Compound; Space group; System; Theory; Result; experimental value
SrPbTiSnO6; Pmmm; -; GGA-PBEsol; "ρ_calc 7.295 g/cm^3; mean distance to the closest neighbouring atom 2.132 Å; length of lattice vector a 4.005 Å; b 5.619 Å; cell parameter along the c axis 5.638 Å; mean distance d_avg of the 12 nearest atoms from the Pb site 2.832 Å"; -
CaLuNH2; P-6m2; -; PBE+D3(BJ); "ρ_calc 3.866 g/cm^3; mean distance to the closest neighbouring atom 2.223 Å; length of lattice vector a 3.627 Å; cell parameter along the c axis 8.710 Å; mean distance d_avg of the 3 nearest atoms from the Lu site 2.094 Å"; -
TiSiO4; P-3m1; -; r²SCAN; "ρ_calc 1.920 g/cm^3; mean distance to the closest neighbouring atom 1.686 Å; length of lattice vector a 5.423 Å; cell parameter along the c axis 9.501 Å; mean distance d_avg of the 4 nearest atoms from the Ti site 1.783 Å"; -
Ge2BiGaSe5; P3m1; -; rev-vdW-DF2; "ρ_calc 6.285 g/cm^3; mean distance to the closest neighbouring atom 2.751 Å; length of lattice vector a 3.964 Å; cell parameter along the c axis 15.89 Å; average distance from the Se site to the atoms in its nearest-neighbour shell 2.820 Å"; -
anatase-type zirconia; I41/amd; -; GGA-PBE; "ρ_calc 4.681 g/cm^3; mean distance to the closest neighbouring atom 2.083 Å; length of lattice vector a 4.032 Å; cell parameter along the c axis 10.76 Å; mean distance d_avg of the 6 nearest atoms from the Zr site 2.110 Å"; ZrO2 (monoclinic, P21/c): density 5.65 g/cm³
Sb2Te3; R-3m; -; PBE+D3(BJ); "ρ_calc 6.614 g/cm^3; mean distance to the closest neighbouring atom 3.035 Å; length of lattice vector a 4.274 Å; cell parameter along the c axis 29.81 Å; mean distance d_avg of the 6 nearest atoms from the Sb site 3.078 Å"; density 6.5 g/cm³ (300 K), a = 4.269, c = 30.465 Å (295 K, synchrotron powder diffraction)
Ti3NbSi8; Cm; -; GGA-PBEsol; "ρ_calc 4.511 g/cm^3; mean distance to the closest neighbouring atom 2.492 Å; length of lattice vector a 7.042 Å; b 7.164 Å; cell parameter along the c axis 6.956 Å; β (conventional cell) 104.6 deg"; -
Ni2NBr; P3m1; -; GGA-PBE; "ρ_calc 6.025 g/cm^3; mean distance to the closest neighbouring atom 1.988 Å; length of lattice vector a 3.292 Å; cell parameter along the c axis 6.203 Å; average distance from the Ni site to the atoms in its nearest-neighbour shell 1.868 Å"; -
Au2GeCO; Amm2; -; GGA-PBEsol; "ρ_calc 11.51 g/cm^3; mean distance to the closest neighbouring atom 2.020 Å"; -
SnHfS2Te2; Pm; -; PBE+D3(BJ); "ρ_calc 6.328 g/cm^3; mean distance to the closest neighbouring atom 2.657 Å; length of lattice vector a 6.359 Å; b 3.737 Å; cell parameter along the c axis 6.810 Å; β (conventional cell) 91.27 deg"; -
Cs2Mg2SbBi; P4mm; -; GGA-PBE; "ρ_calc 4.614 g/cm^3; mean distance to the closest neighbouring atom 3.286 Å; length of lattice vector a 5.026 Å; cell parameter along the c axis 9.193 Å; mean distance d_avg of the 9 nearest atoms from the Cs site 4.010 Å"; -
zinc-blende tantalum nitride; -; -; GGA-PBEsol; "ρ_calc 12.36 g/cm^3; mean distance to the closest neighbouring atom 2.041 Å; length of lattice vector a 4.714 Å; mean distance d_avg of the 4 nearest atoms from the Ta site 2.041 Å"; TaN (hexagonal, P-62m): density 14.1 g/cm³ (directly measured, not X-ray density)
Ga3Al2Sb3As2; R3m; -; LDA; "ρ_calc 5.012 g/cm^3; mean distance to the closest neighbouring atom 2.525 Å; length of lattice vector a 4.179 Å; cell parameter along the c axis 51.15 Å; mean distance d_avg of the 4 nearest atoms from the Sb site 2.601 Å"; -
ZnCdSeTe; Pmm2; -; GGA-PBE; "ρ_calc 5.391 g/cm^3; mean distance to the closest neighbouring atom 2.612 Å; length of lattice vector a 4.341 Å; b 4.389 Å; cell parameter along the c axis 6.214 Å; mean distance d_avg of the 4 nearest atoms from the Zn site 2.604 Å"; -
BAl2AsSb2; P3m1; -; GGA-PBE; "ρ_calc 4.424 g/cm^3; mean distance to the closest neighbouring atom 2.385 Å; length of lattice vector a 4.047 Å; cell parameter along the c axis 10.14 Å; mean distance d_avg of the 4 nearest atoms from the B site 2.362 Å"; -
SbGaNAs; R3m; -; GGA-PBEsol; "ρ_calc 5.938 g/cm^3; mean distance to the closest neighbouring atom 2.295 Å; length of lattice vector a 3.293 Å; cell parameter along the c axis 25.05 Å; mean distance d_avg of the 3 nearest atoms from the Sb site 2.689 Å"; -
HfZrS4; P21/m; -; GGA-PBE; "ρ_calc 5.404 g/cm^3; mean distance to the closest neighbouring atom 2.568 Å; length of lattice vector a 6.981 Å; b 3.830 Å; cell parameter along the c axis 9.475 Å; β (conventional cell) 105.1 deg"; -
InAlN2; P3m1; -; GGA-PBEsol; "ρ_calc 5.463 g/cm^3; mean distance to the closest neighbouring atom 1.953 Å; length of lattice vector a 3.307 Å; cell parameter along the c axis 5.449 Å; average distance from the Al site to the atoms in its nearest-neighbour shell 1.866 Å"; -
YSc6GaN8; Pm; -; LDA; "ρ_calc 5.022 g/cm^3; mean distance to the closest neighbouring atom 2.170 Å; length of lattice vector a 6.291 Å; b 3.158 Å; cell parameter along the c axis 8.995 Å; β (conventional cell) 90.36 deg"; -
ZrCoNiSi2; I-4m2; -; GGA-PBEsol; "ρ_calc 6.619 g/cm^3; mean distance to the closest neighbouring atom 2.365 Å; length of lattice vector a 3.707 Å; cell parameter along the c axis 9.674 Å; mean distance d_avg of the 16 nearest atoms from the Zr site 2.957 Å"; -
Ca6N2SbAs; Fm-3m; under biaxial strain of +1.2% in the (110) plane; GGA-PBE; "ρ_calc 3.376 g/cm^3; mean distance to the closest neighbouring atom 2.619 Å; d_min(As–first shell) 3.395 Å; first-shell As bond distance (max.) 3.452 Å; out-of-plane strain ε_⊥ for the (110) orientation -0.479 %"; -
GaY5N6; P-6m2; -; GGA-PBEsol; "ρ_calc 5.184 g/cm^3; mean distance to the closest neighbouring atom 2.249 Å; length of lattice vector a 3.939 Å; cell parameter along the c axis 14.27 Å; mean distance d_avg of the 4 nearest atoms from the Y site 2.293 Å"; -
NaLaHf2O6; Fm-3m; -; r²SCAN; "ρ_calc 7.463 g/cm^3; mean distance to the closest neighbouring atom 2.214 Å; mean distance d_avg of the 6 nearest atoms from the Hf site 2.045 Å"; -
Sn2CdZnO4; Cm; -; GGA-PBE; "ρ_calc 5.337 g/cm^3; mean distance to the closest neighbouring atom 2.059 Å; length of lattice vector a 15.46 Å; b 3.362 Å; cell parameter along the c axis 5.847 Å; β (conventional cell) 101.1 deg"; -
Ti3Ta2VN6; Amm2; -; r²SCAN; "ρ_calc 9.076 g/cm^3; mean distance to the closest neighbouring atom 2.124 Å; length of lattice vector a 5.287 Å; b 2.924 Å; cell parameter along the c axis 15.16 Å; mean distance d_avg of the 6 nearest atoms from the Ta site 2.165 Å"; -
TiCo; P4/nmm; -; GGA-PBEsol; "ρ_calc 6.785 g/cm^3; mean distance to the closest neighbouring atom 2.389 Å; length of lattice vector a 3.107 Å; cell parameter along the c axis 5.417 Å; mean distance d_avg of the 9 nearest atoms from the Co site 2.559 Å"; -
dhcp aluminum; -; -; GGA-PBEsol; "ρ_calc 2.757 g/cm^3; mean distance to the closest neighbouring atom 2.837 Å; length of lattice vector a 2.837 Å; cell parameter along the c axis 9.328 Å; mean distance d_avg of the 12 nearest atoms from the Al site 2.843 Å"; Al (cubic, Fm-3m): density 2.7 g/cm³ (293 K)
In2SeS; P-6m2; P-6m2-type order, 0% pairs of dissimilar atoms; PBE+D3(BJ); "ρ_calc 5.070 g/cm^3; mean distance to the closest neighbouring atom 2.597 Å; length of lattice vector a 3.958 Å; cell parameter along the c axis 32.90 Å"; -
ilmenite-type magnesium metastannate; -; -; LDA; "ρ_calc 5.777 g/cm^3; mean distance to the closest neighbouring atom 2.024 Å; length of lattice vector a 5.227 Å; cell parameter along the c axis 13.93 Å; mean distance d_avg of the 6 nearest atoms from the Sn site 2.071 Å"; a = 5.25, c = 14.09 Å (ilmenite, X-ray diffraction)
WReS3Te; P3m1; -; PBE+D3(BJ); "ρ_calc 8.826 g/cm^3; mean distance to the closest neighbouring atom 2.458 Å; length of lattice vector a 3.175 Å; cell parameter along the c axis 12.79 Å; mean distance d_avg of the 6 nearest atoms from the W site 2.413 Å"; -
HgMgC2O6; R-3; -; GGA-PBE; "ρ_calc 5.144 g/cm^3; mean distance to the closest neighbouring atom 1.492 Å; length of lattice vector a 4.898 Å; cell parameter along the c axis 16.08 Å; mean distance d_avg of the 6 nearest atoms from the Mg site 2.104 Å"; -
PZT 50/50; Pmm2; -; GGA-PBE; "ρ_calc 7.479 g/cm^3; mean distance to the closest neighbouring atom 2.039 Å; length of lattice vector a 4.022 Å; b 7.965 Å; cell parameter along the c axis 4.501 Å; mean distance d_avg of the 12 nearest atoms from the Pb site 2.964 Å"; -